Simulation summary

According to HSE06+D3, monoclinic BiSe2 (C2/m) has an avg. NN distance at the Bi site (3 neighbors) of 2.851 Å.
At the HSE06 level, orthorhombic K2O (Pnma) shows a computed direct band gap of 3.671 eV and a median of the energy distribution of optical transitions of 8.586 eV.
According to revPBE0, monoclinic Cs3Tl2GaO6 (C2/m) (+1.5% biaxial strain parallel to (010)) has a computed direct band gap of 3.206 eV.
According to r²SCAN, monoclinic Mg6Cd2Zn4Te3Se9 (Pm) (cell parameters taken from Mg6Cd2Zn4Te3S9) has a median of the energy distribution of optical transitions of 5.925 eV.
At the r2SCAN+D3(BJ) level, triclinic C7H6N4Te3 (P-1) shows an E_f of 0.2 eV atom⁻¹.
At the r2SCAN+rVV10 level, cubic V3Ag (Pm-3m) (at p = 7.5 GPa) shows a volume of 14 Å³/atom.
At the PET-MAD-S 1.6 (machine-learned potential) level, CsBiF4 (C2) (remark: without LO-TO splitting) shows a highest phonon wavenumber at q = 0 (without LO–TO splitting) of 425 cm^-1.
At the PET-OMAD-S+D3(BJ) (machine-learned potential) level, ScSeCl (Pmmn) shows an E_f of -1.9 eV atom⁻¹.
At the r²SCAN level, cubic LuCu6N8 (Fm-3m) (cell parameters taken from LuCu6O8) shows a bulk elastic modulus of 135 GPa.
According to LDA, tetragonal MgTl2CdF6 (P4/mmm) (at p = 12 GPa) has a me* of 0.42 mₑ.
In the lab, C6H8N2O2 (P21/c) at ambient pressure shows a volume of 9.13 Å³/atom (100 K, diffraction). According to r2SCAN+D3(BJ), monoclinic C6H8N2O2 (P2_1/c) (at p = 3 GPa) has a volume of 7 Å³/atom.
According to PET-OMat-S (machine-learned potential), Pb4STe3 (R-3m) (R3m order with 12% unlike pairs) has an energy relative to the ordered R-3m structure of 0.752 meV per atom.
At the PBEsol+DMFT level, monoclinic Fe2Co5Ni5 (C2/m) shows a largest screened d-shell local moment in the paramagnetic phase of 2.177 μB and a largest equal-time local magnetic moment of any d shell of 2.550 μB.
At the HSE06 level, Mn5Ga2Si (I4/mmm) shows a volume of 16 Å³/atom.
At the MACE-MPA-0 (machine-learned potential) level, Zn3N2 (C2/m) shows a volume of 11 Å³/atom.
According to GGA-PBEsol, monoclinic Fe8Al2Si (C2/m) (non-spin-polarized) has a mean density of states in a window of roughly ±0.4 eV centred on EF of 1.574 states/eV per atom and an E − EFM (reference started ferromagnetic) of 161.8 meV per Fe atom.
At the LDA level, rhombohedral Sn2Te3 (R-3m) (+1.5% biaxial strain parallel to (0001)) shows a volume of 31 Å³/atom.
At the HSE06 level, orthorhombic In3GaP2As2 (Cmm2) shows a volume of 26 Å³/atom.
According to TM, orthorhombic ZrCrSb (Pnma) (+1.6% strain applied along the [010] axis) has a magnetic moment per atom of 0.0 Bohr magnetons per atom.
At the HSE06 level, tetragonal Zr4PtCu (I422) (+2% biaxial strain parallel to (100)) shows a mean density of states in a window of roughly ±0.2 eV centred on EF of 0.637 states/eV per atom.
At the SevenNet-0 (machine-learned potential) level, orthorhombic TaTiPt10 (Pmmm) shows an E_f of -0.6 eV atom⁻¹.
According to r²SCAN, trigonal Zr5TaSiC3 (P3m1) has a density of 7.026 g/cm³, an average distance from each atom to its closest neighbor of 2.360 Å, an a-axis length of 3.270 Å, a c-axis length of 17.89 Å and a mean first-shell distance at the Zr site of 2.624 Å.
According to GGA-PBEsol, AuTaF6 (R-3) (remark: doubtful: it relaxed to a cell whose proportions differ from the given one's by over 8%) has a computed band gap Eg of 1.7 eV.
At the GGA-PBEsol level, monoclinic Li2CoCrO4 (C2/m) (+0.5% strain applied along the [001] axis) shows an a-axis length of 9.567 Å, a unit cell dimension b of 2.823 Å, a c-axis length of 4.938 Å, a density of 4.771 g/cm³, an average distance from each atom to its closest neighbor of 1.961 Å and a shortest O–X distance (X in the first shell) of 1.922 Å.